Computed values

Within PBEsol, PdAg₃ [P6̄m2] is found to have a bulk elastic modulus of 136 GPa.
B2 LuAu [Pm3̄m] was studied in PET-MAD-S 1.6 (machine-learned potential), where its bulk elastic modulus equals 95 GPa.
ε-ditungsten carbide was studied in PET-OMAD-S (machine-learned potential), where its bulk elastic modulus equals 327 GPa.
Within PET-OMAD-S (machine-learned potential), Rb2PdC2 [P-3m1] is found to have a bulk elastic modulus of 34 GPa.
hexagonal cadmium selenide was studied in r2SCAN, where its bulk elastic modulus equals 52 GPa. Experiment gives CdSe (P63mc) a bulk modulus of 54 GPa (polycrystal, 298 K).
Within PBE, Sc₆Al₂CN [Fm3̄m] is found to have a bulk elastic modulus of 105 GPa.
Within MACE-MPA-0 (machine-learned potential), TaCu [R3̄m] is found to have a bulk elastic modulus of 141 GPa.
Within MACE-MPA-0 (machine-learned potential), Bi₂FeScO₆ [R3] is found to have a bulk elastic modulus of 107 GPa.
Within MACE-MPA-0 (machine-learned potential), Al₄PN₃ [P4̄3m] is found to have a bulk elastic modulus of 153 GPa.
Within MACE-MPA-0+D3(BJ) (machine-learned potential), InScAl₂O₆ [Cm] is found to have a bulk elastic modulus of 132 GPa.
Within rVV10, SnCuO₂ [P4mm] is found to have a bulk elastic modulus of 40 GPa.
Ag3CuCl4 [R-3m] was studied in GFN1-xTB (tight binding), where its bulk elastic modulus equals 67 GPa.
Within LDA, indium monotelluride [P6₃/mmc] is found to have a bulk elastic modulus of 50 GPa. When InTe (I4/mcm) is measured, the bulk modulus is 28.7 GPa (high-pressure diffraction).
Ti₂GeO₆ [C2] was studied in MACE-MPA-0 (machine-learned potential), where its bulk elastic modulus equals 19 GPa.
AlGa₂PAs₂ [Imm2] was studied in PET-OMat-S (machine-learned potential), where its bulk elastic modulus equals 67 GPa.
Within SevenNet-0+D3(BJ) (machine-learned potential), MoSeTe [P6̄m2] is found to have a bulk elastic modulus of 63 GPa.
Within PBE, HfNb₃C₂N₂ [P6̄m2] is found to have a bulk elastic modulus of 287 GPa.
Cd₄SSe₃ [Pmmm] was studied in MACE-MPA-0 (machine-learned potential), where its bulk elastic modulus equals 60 GPa.
simple cubic germanium was studied in PBEsol, where its bulk elastic modulus equals 80 GPa. Measurements on Ge (Fd-3m) find a bulk modulus of 76.8 GPa.
Within GFN1-xTB (tight binding), Ga₅P₃As₂ [R3m] is found to have a bulk elastic modulus of 64 GPa.
Within SevenNet-l3i5 (machine-learned potential), Ga2AlSb3 [P3m1] is found to have a bulk elastic modulus of 31 GPa.
Within SevenNet-l3i5 (machine-learned potential), NbRu₃O₈ [Cmmm] is found to have a bulk elastic modulus of 250 GPa.
ScTaFe₂ [Fm3̄m] (at the lattice parameters of TiTaFe₂) was studied in r2SCAN, where its bulk elastic modulus equals 220 GPa.
NiCoCu₂In₂ [P6̄m2] was studied in PET-OMat-S (machine-learned potential), where its bulk elastic modulus equals 118 GPa.
CdBe₄S₅ [R3m] was studied in PET-OMAD-S (machine-learned potential), where its bulk elastic modulus equals 82 GPa.
Within SevenNet-l3i5 (machine-learned potential), TiYTa2O8 [C2] is found to have a bulk elastic modulus of 119 GPa.
LiBiO3 [R-3c] was studied in PBEsol, where its bulk elastic modulus equals 116 GPa.
RbKH2 [P4/mmm] was studied in PBE, where its bulk elastic modulus equals 13 GPa.
Within PET-MAD-S 1.6 (machine-learned potential), In₅AlAs₆ [P4̄m2] is found to have a bulk elastic modulus of 58 GPa.
Within MACE-MPA-0 (machine-learned potential), Mg₃Cd₅O₈ [P3m1] is found to have a bulk elastic modulus of 92 GPa.
GeSSe [P3m1] was studied in optB88-vdW, where its bulk elastic modulus equals 38 GPa.
W₄MoN₅ [Cm] was studied in PET-MAD-S 1.6 (machine-learned potential), where its bulk elastic modulus equals 333 GPa.